Calculated properties

PBE predicts that rhombohedral indium scandium oxide (In3ScO6) (#146) (-2.25% biaxial strain in the (0001) plane) has a volume of 12.8 A^3/atom. PBE gives CsCl-type MgSc (started as Pmma) a volume of 23.6 A^3/atom. PBEsol gives Pb2FeBiO6 (Fm-3m) (at 5 GPa) (remark: not the ground state) a volume of 13.0 A^3/atom. LDA predicts that monoclinic ordered Hf0.875Zr0.125C (#12) has a volume of 12.0 A^3/atom. PBEsol predicts that monoclinic cadmium gallium tin antimonide (CdGa2SnSb4) (#8) has a volume of 31.4 A^3/atom. LDA gives cubic GeTe (Fm-3m) a volume of 25.5 A^3/atom. Measurements on GeTe (Fm-3m) find a volume of 27.16 Å³/atom (diffraction). Stillinger-Weber (force field) predicts that Hg2SSe (P3m1) has a volume of 26.6 A^3/atom. GFN1-xTB (tight binding) predicts that monoclinic AlB3N2P2 (#8) has a volume of 10.5 A^3/atom. PBEsol gives Hf6NbC4N3 (R3m) a volume of 11.7 A^3/atom. EAM (force field) gives CoFe (C2/m) a volume of 11.4 A^3/atom. Experiment gives CoFe (Pm-3m) a volume of 11.66 Å³/atom (diffraction). PET-OMat-S (machine-learned potential) gives monoclinic ordered Hf0.5Zr0.5O2 (#7) (+0.5% biaxial strain in the (001) plane) a volume of 11.5 A^3/atom. PBEsol predicts that trigonal InGa3N3As (#156) has a volume of 14.9 A^3/atom. PBE predicts that trigonal GaAl2AsSb2 (#156) has a volume of 27.9 A^3/atom. SevenNet-0 (machine-learned potential) predicts that NaSc2CuO4 (C2/m) has a volume of 12.9 A^3/atom. PET-OMAD-S (machine-learned potential) predicts that GeBi2SeTe3 (Imm2) has a volume of 31.7 A^3/atom. PET-MAD-S 1.6 (machine-learned potential) predicts that hexagonal tantalum lead selenide (TaPbSe2) (#187) (-3% uniaxial strain along [11-20]) has a volume of 24.3 A^3/atom. As measured, unstrained TaPbSe2 (P-6m2) has a volume of 23.96 Å³/atom (diffraction). PET-MAD-S 1.6+D3(BJ) (machine-learned potential) gives zinc-blende SiC (-0.75% uniaxial strain along [110]) a volume of 10.2 A^3/atom. Experimentally, unstrained SiC (F-43m) has a volume of 10.35 Å³/atom (diffraction). PBE predicts that rhombohedral ordered Mg0.5Hg0.5 (#166) has a volume of 22.8 A^3/atom. Measurements on Mg0.5Hg0.5 (Pm-3m) find a volume of 20.35 Å³/atom (diffraction). PET-MAD-S 1.6+D3(BJ) (machine-learned potential) gives monoclinic silver bismuth chloride (AgBiCl4) (#12) a volume of 27.2 A^3/atom. PBEsol predicts that SiSn (P63mc) has a volume of 26.9 A^3/atom. PBEsol gives orthorhombic hafnium niobium vanadium oxide (Hf2NbVO8) (#35) a volume of 11.6 A^3/atom. PBE predicts that trigonal LiNiO6Br (#149) has a volume of 10.7 A^3/atom. PBE+D3(BJ) gives In2PBr (R3m) a volume of 32.2 A^3/atom. PET-OMat-S (machine-learned potential) gives tetragonal intermetallic Ti3TaNb4Ru8 (#99) (+1% biaxial strain in the (100) plane) a volume of 15.7 A^3/atom.